At the r²SCAN level, rock-salt germanium(II) selenide (#225) shows a shear modulus (Hill average) of 47.92 GPa, a Young's modulus (Hill average) of 114.4 GPa, an elastic constant C11 of 172.5 GPa, an elastic constant C12 of 7.13 GPa, an elastic constant C44 of 32.71 GPa and a Poisson's ratio (Hill average) of 0.194.

At the LDA level, β-zirconium monosilicide ((010) plane strained biaxially by -2.25%) shows a volume of 16.3 Å³/atom. When unstrained ZrSi (Cmcm) is measured, the volume is 17.49 Å³/atom (diffraction).

At the GGA-PBEsol level, TiCl2 (Fm-3m) shows a calculated band gap of 0.84 eV.

At the LDA level, wurtzite cadmium monosulfide shows a volume of 24.1 Å³/atom. Experiment gives it a volume of 25.12 Å³/atom (diffraction).

At the optB88-vdW level, tantalum monophosphide (#187) shows a volume of 16.0 Å³/atom.

At the rVV10 level, GaGe (P63mc) (on the lattice of SnGe) shows a density of states within about 0.2 eV of the Fermi level of 0.888 states/eV per atom.

According to GGA-PBE, a sheet of H3OF has a mean in-plane Young's modulus of the sheet of 4.48 N/m.

At the PET-MAD-S 1.6 (machine-learned potential) level, beta-tritin tetranitride (#176) shows a volume of 16.8 Å³/atom.

At the LDA level, Pb2AlNbO6 (P4/mmm) (+1% biaxial strain in the (001) plane) (remark: doubtful) shows a mean electron mass of 0.41 m_e.

According to HSE06@PBE, Ga<sub>2</sub>InN<sub>3</sub> (#156) (+2.25% [11-20]/[0001] shear strain) has a calculated band gap of 1.35 eV.

According to SevenNet-l3i5 (machine-learned potential), PbAlMn (#129) (remark: without LO-TO splitting) has a top optical phonon of 286 cm-1.

According to MACE-MPA-0 (machine-learned potential), Sn<sub>2</sub>YCsO<sub>6</sub> (#121) has a volume of 14.0 Å³/atom.

At the GGA-PBE level, TaAlSn<sub>2</sub>O<sub>6</sub> (#123) shows a calculated band gap of 1.12 eV.

At the GGA-PBE level, FeAg<sub>2</sub>O<sub>2</sub> (#166) shows a density of 8.088 g/cm³, a mean distance to the nearest neighbour of 2.268 Å, a lattice constant a of 2.861 Å, a lattice constant c of 26.37 Å and a mean distance from the Fe site to its 6 nearest neighbours of 1.935 Å.

At the MACE-MPA-0+D3(BJ) (machine-learned potential) level, Hg<sub>2</sub>Cd<sub>4</sub>SeS<sub>5</sub> (#156) shows a bulk modulus of 54 GPa.

According to PBE+D3(BJ), ordered Mg<sub>0.5</sub>Zn<sub>0.5</sub>O (#156) has an energy of formation of -2.10 eV/atom.